Calculations on Te2SO7 (Pmn21) with HSE06 with spin-orbit coupling yield a calculated bandgap energy of 4.77 eV.

Calculations on TiSe3 (P21/m) with vdW-DF3-opt2 yield a calculated bandgap energy of 0.00 eV.

With HSE06, we obtain for ruarsite (RuAsS) (P2_1/c) a calculated bandgap energy of 1.57 eV. Experimentally, it has an optical gap of 1.2 eV (arsenopyrite type, 298 K, approximate, diffuse reflectance).

Calculations on BaAlF5 (P212121) with HSE06 yield a calculated bandgap energy of 10.01 eV.

Calculations on MgZn4Te5 (P3m1) with HSEsol yield a calculated bandgap energy of 2.20 eV.

With HSE06, we obtain for Sr3CdO4 (Pm-3m) a calculated bandgap energy of 1.85 eV.

With HSE06, we obtain for BeSnP2 (I-42d) a calculated bandgap energy of 1.62 eV.

With r²SCAN, we obtain for Sc3Co2In4 (P-6) a calculated bandgap energy of 0.00 eV.

Calculations on SnGeS4 (P2/m) with HSE06 yield a calculated bandgap energy of 1.59 eV.

With DD-r2SCANH with spin-orbit coupling, we obtain for MgTa2O6 (P42/mnm) a calculated bandgap energy of 5.19 eV. As measured, it has a band gap of 4.28 eV (absorption edge in optical transmission).

Calculations on rhombohedral DyOF with HSE06+D3 (remark: 4f levels left out) yield a calculated bandgap energy of 6.70 eV.

With HSE06, we obtain for N2O (Pnma) a calculated bandgap energy of 7.60 eV.

Calculations on LaCuS2 (P2_1/c) with DD-r2SCANH with spin-orbit coupling yield a calculated bandgap energy of 2.29 eV.

With HSE06, we obtain for Ca2MoO4 (Pbam) a calculated bandgap energy of 1.87 eV.

Calculations on HgCd2S3 (Imm2) with HSE06 yield a calculated bandgap energy of 1.48 eV.

With HSE06, we obtain for CdBe3Te4 (P-43m) a calculated bandgap energy of 2.65 eV.

With HSE06, we obtain for CaSnN2 (Pna2_1) a calculated bandgap energy of 2.53 eV. Measurements on CaSnN2 (R-3m) find a band gap of 2.3 eV (UV-vis diffuse reflectance).

With an optimally tuned hybrid, we obtain for monoclinic ScOF a calculated bandgap energy of 7.46 eV.

Calculations on ordered Mg0.5Cd0.5O (Pna2_1) with HSE06 yield a calculated bandgap energy of 2.90 eV.

With HSE06, we obtain for delafossite LaCuO2 (R-3m) a calculated bandgap energy of 3.87 eV.

With r2SCAN+rVV10, we obtain for AgHg2BSe4 (I-42m) a calculated bandgap energy of 0.19 eV.

With r²SCAN, we obtain for galena (PbS) (Fm-3m) a calculated bandgap energy of 0.69 eV. In experiments on it, the band gap is 0.42 eV (300 K).

Calculations on RbAlP (C2/m) with HSE06 yield a calculated bandgap energy of 1.17 eV.

With r²SCAN, we obtain for TbAl4 (Imma) (remark: 4f levels left out) a calculated bandgap energy of 0.00 eV.